LDA run on CoAsO4 (space group C2/m, no. 12) (remark: doubtful) finished: direction-averaged hole mass mh (harmonic mean) = 4.343 mₑ
PBEsol run on PbZr2C (space group P6_3/mmc, no. 194), (11-20) face, 5.1 Å slab finished: computed band gap = 0.0 eV
SevenNet-l3i5 (machine-learned potential) run on Mg2YAu2 (space group I4/mmm), Ga substituting for Au, 1 in 10 finished: energy of substitution = 0.7 eV
optPBE-vdW run on Ga2Fe3Ge4 (space group Cmcm, no. 63) (remark: doubtful: it includes the strain energy of another functional's geometry) finished: formation energy per atom = 0.0 eV atom⁻¹
PBEsol run on Fe6AlSn (space group P4/mmm), neutral Fe vacancy (next to 8 Fe), 32-atom cell, from the pure elements finished: formation energy E_f = 2.1 eV
HSE06+D3(BJ) run on SnVS3Te (space group P3m1, no. 156), neutral sulfur-on-tellurium antisite (S_Te), periodic cell with 24 atoms finished: density of states N(E) averaged over approximately EF ± 0.4 eV = 0.120 states/eV per atom, near-EF spin polarization = 21.42 %, M_tot per cell = 5.44 μB, largest atomic spin magnetic moment = 1.728 μB
r2SCAN+SOC run on Al6Cu3Rh (space group P3m1, no. 156) finished: density of states N(E) averaged over approximately EF ± 0.4 eV = 0.177 states/eV per atom
HISS run on Ru2TbP2 (space group I4/mmm, no. 139) finished: density of states N(E) averaged over approximately EF ± 0.2 eV = 0.252 states/eV per atom, near-EF spin polarization = 7.28 %, largest atomic spin magnetic moment = 6.053 μB
TM run on PtRhRu3 (space group P3m1, no. 156), gallium incorporated on the platinum sublattice (Ga_Pt) (next to 6 Pt, 3 Rh and 3 Ru), Ga doping level: 16.7% finished: density of states N(E) averaged over approximately EF ± 0.4 eV = 1.041 states/eV per atom
HSE06 run on PdNaKS2 (space group Cmc2_1, no. 36), (010) face, 22.0 Å slab finished: computed band gap = 1.3 eV
PBEsol run on GdSeO3Cl (space group Pnma), (010) surface, 3.5 Å film finished: ionization potential (IP) = 7.0 eV
PBEsol run on ilmenite NiTiO3 (space group R-3) finished: net magnetic moment μ = 0.4 μB per atom [expt.: saturation moment per atom = 0.446 μB (in a saturating field, 1.5 K, pulsed-field magnetisation)]
r2SCAN+rVV10 run on Ag7Cu3 (space group P4/mmm), (110) surface, 8.1 Å film finished: density of states N(E) averaged over approximately EF ± 0.2 eV = 0.318 states/eV per atom
HSE06 run on BiRh3Mg3 (space group R-3m, no. 166), neutral bismuth-on-magnesium antisite (Bi_Mg), pure-element reservoirs, 28-atom supercell (remark: doubtful: it includes the strain energy of another functional's geometry) finished: formation energy E_f = 1.9 eV
HSE06 run on W3VNb4 (space group Cmmm, no. 65) finished: atomic volume = 16 A^3/atom
optB88-vdW run on Sn2HfSc3C2 (space group P3m1, no. 156), (11-20) face, 5.0 Å slab finished: density of states N(E) averaged over approximately EF ± 0.2 eV = 0.634 states/eV per atom
optB88-vdW run on Mg2BrI3 (space group Pm, no. 6), neutral iodine vacancy defect (Vac_I) (site 3 of 3), periodic cell with 24 atoms finished: M_tot per cell = 1 μB, largest atomic spin magnetic moment = 0.039 μB
PBEsol run on Ga2Ni5Pt2 (space group C2/m, no. 12), (110) face, 6.8 Å slab finished: electron work function = 5.0 eV
HSE06 run on Sn2Pb3S4Se (space group I4mm, no. 107), (100) face, 8.3 Å slab (remark: doubtful: the cells may differ in a second way, such as a distortion that only some of them made, so their differences needn't come from the stated change) finished: ionization potential (IP) = 4.7 eV
HSE06 run on Tl4HgS2 (space group P-1, no. 2), (100) face, 3.9 Å slab finished: CBM depth below vacuum = 2.8 eV
LDA run on Fe8Mo3Sc (space group P3m1, no. 156) (remark: doubtful) finished: density of states N(E) averaged over approximately EF ± 0.4 eV = 1.481 states/eV per atom, near-EF spin polarization = -1.62 %, largest atomic spin magnetic moment = 1.373 μB
PBEsol run on Zn2CuPd (space group P4/mmm, no. 123) finished: density of states N(E) averaged over approximately EF ± 0.4 eV = 0.326 states/eV per atom
HSE06 run on SnPb3Se4 (space group I4/mmm, no. 139), (100) face, 12.1 Å slab finished: computed band gap = 1.2 eV
PBEsol run on W2Ti2C3 (space group R3m, no. 160), neutral carbon vacancy defect (Vac_C) (next to 6 Ti), pure-element reservoirs, 28-atom supercell finished: formation energy E_f = 1.6 eV